Within r2SCAN meta-GGA, Ni2GeSi (Pmn21) (remark: doubtful: it includes the strain energy of another functional's geometry) is found to have an energy of formation of -0.36 eV/atom.
Within r2SCAN meta-GGA, cubic SnCsBr<sub>3</sub> (Pm-3m, cubic) is found to have a calculated band gap of 0.62 eV.
Within GGA-PBE, orthorhombic ordered PbS<sub>0.5</sub>Se<sub>0.25</sub>Te<sub>0.25</sub> (Pmm2, orthorhombic) (remark: doubtful: the gap is so narrow that the bands may be inverted) is found to have a hole mass (harmonic mean over directions) of 0.344 m_e.
Within DFT-LDA, monoclinic AlB<sub>5</sub>N<sub>6</sub> (Cm, monoclinic) ((001) biaxial strain, ε = +1.6%) is found to have an energy relative to the unstrained cell of 8.512 meV/atom and a mean in-plane stress, positive in tension of 13.20 GPa.
Within GGA-PBEsol, orthorhombic Pt<sub>2</sub>Ge (Pnma, orthorhombic) (lattice parameters set to Ni<sub>2</sub>Ge values) is found to have a density of states within about 0.4 eV of the Fermi level of 0.307 states/eV per atom.
Within r2SCAN meta-GGA, HfTiV2O8 (Cm) (remark: doubtful: it includes the strain energy of another functional's geometry) is found to have an energy of formation of -3.05 eV/atom.
Within r2SCAN+SOC, epsilon-TaN (P-62m, hexagonal) is found to have a volume of 11.3 Å³/atom. As measured, it has a volume of 11.34 Å³/atom (diffraction).
trigonal Al<sub>2</sub>ZnSiO<sub>6</sub> (P-3m1, trigonal) (at a pressure of 4.5 GPa) was studied in r2SCAN+D4, where its mean electron mass equals 0.44 m_e.